r2SCAN predicts that ZrS (zirconium monosulfide) [P4/nmm] has a relative volume increase due to zero-point motion of 0.49 % of volume, an average atomic volume at 300 K of 18.24 A^3/atom, a density ρ at T = 300 K of 5.61 g/cm³, a bulk modulus without zero-point or thermal effects of 119 GPa, a B(0 K) of 116 GPa and a B(300 K) of 113 GPa. When it is measured, the volume is 19.88 Å³/atom (diffraction). r2SCAN predicts that zirconium aluminum carbide (Zr5Al3C) [P6_3/mcm] has a relative volume increase due to zero-point motion of 0.38 % of volume, an average atomic volume at 300 K of 18.88 A^3/atom, a density ρ at T = 300 K of 5.37 g/cm³, a bulk modulus without zero-point or thermal effects of 108 GPa, a B(0 K) of 107 GPa and a B(300 K) of 106 GPa. r2SCAN predicts that intermetallic PtIn2 [Fm-3m] has a relative volume increase due to zero-point motion of 0.31 % of volume, an average atomic volume at 300 K of 22.13 A^3/atom, a density ρ at T = 300 K of 10.62 g/cm³, a bulk modulus without zero-point or thermal effects of 107 GPa, a B(0 K) of 106 GPa and a B(300 K) of 102 GPa. Experiment gives PtIn2 (Fm-3m) a volume of 21.37 Å³/atom (diffraction) and a density of 10.94 g/cm³ (damiaoite, given as specific gravity). r2SCAN gives hafnium nickel phosphide (HfNi4P2) [P4_2/mnm] a relative volume increase due to zero-point motion of 0.54 % of volume, an average atomic volume at 300 K of 12.05 A^3/atom, a density ρ at T = 300 K of 9.35 g/cm³, a bulk modulus without zero-point or thermal effects of 214 GPa, a B(0 K) of 209 GPa and a B(300 K) of 204 GPa. r2SCAN predicts that L12 NbRu3 [Pm-3m] has a relative volume increase due to zero-point motion of 0.29 % of volume, an average atomic volume at 300 K of 14.63 A^3/atom, a density ρ at T = 300 K of 11.24 g/cm³, a bulk modulus without zero-point or thermal effects of 286 GPa, a B(0 K) of 283 GPa and a B(300 K) of 277 GPa. r2SCAN gives FeB-type titanium monosilicide a relative volume increase due to zero-point motion of 0.60 % of volume, an average atomic volume at 300 K of 14.89 A^3/atom, a density ρ at T = 300 K of 4.24 g/cm³, a bulk modulus without zero-point or thermal effects of 153 GPa, a B(0 K) of 150 GPa and a B(300 K) of 148 GPa. When TiSi (Pnma) is measured, the density is 4.34 g/cm³ (FeB type). r2SCAN gives L10 CuNi a relative volume increase due to zero-point motion of 0.58 % of volume, an average atomic volume at 300 K of 11.04 A^3/atom, a density ρ at T = 300 K of 9.19 g/cm³, a bulk modulus without zero-point or thermal effects of 190 GPa, a B(0 K) of 185 GPa and a B(300 K) of 179 GPa. r2SCAN predicts that CaMnGe [P4/nmm] has a relative volume increase due to zero-point motion of 0.53 % of volume, an average atomic volume at 300 K of 21.66 A^3/atom, a density ρ at T = 300 K of 4.28 g/cm³, a bulk modulus without zero-point or thermal effects of 56 GPa, a B(0 K) of 55 GPa and a B(300 K) of 54 GPa. Measurements on CaMnGe (P4/nmm) find a volume of 21.68 Å³/atom (diffraction).